Computed values

Compound & Symmetry & Theory & Static permittivity & observed \\
\hline
Na2TiGeO5 & P4/nmm & r²SCAN & 10.7 & - \\
Lu3Sc2Ga3O12 & Ia-3d & r²SCAN & 16.2 & - \\
La₂AsO₄(N₃) & P1̄, #2 & r2SCAN+rVV10 & 11.5 & - \\
VReO₆ & R3, #146 & r²SCAN & 29.2 & - \\
niobium dioxychloride (NbO₂Cl) & Ama2, #40 & r2SCAN+rVV10 & 23.6 & - \\
TlIBrF & P2₁/m, #11 & r2SCAN+rVV10 & 11.9 & - \\
La₄O₂N₂Se & R3m, #160 & r²SCAN & 31.3 & - \\
HgSnF₆ & R3̄, #148 & r²SCAN & 7.0 & - \\
NaAsTe2 & R-3m & r2SCAN+rVV10 & 89.7 & - \\
rubidium metaborate (RbBO₂) & Fd3̄m, #227 & DFT-LDA & 12.3 & - \\
apatite-type Sr₅(AsO₄)₃Cl & - & r²SCAN & 10.1 & - \\
AgScS2 & Fd-3m & HSE & 29.8 & - \\
diindium trisulfide (In₂S₃) & Fddd, #70 & r2SCAN+rVV10 & 22.0 & In2S3 (I41/amd): static permittivity = 13.5 \\
KSrF₃ & R3c, #161 & r²SCAN & 5.8 & - \\
hexagonal perovskite Ba₅Ta₄O₁₅ & - & r²SCAN & 38.9 & static permittivity = 28 (powder, microwave resonator) \\
mercury(I) tungstate (Hg₂WO₄) & C2/c, #15 & r2SCAN+rVV10 & 16.1 & - \\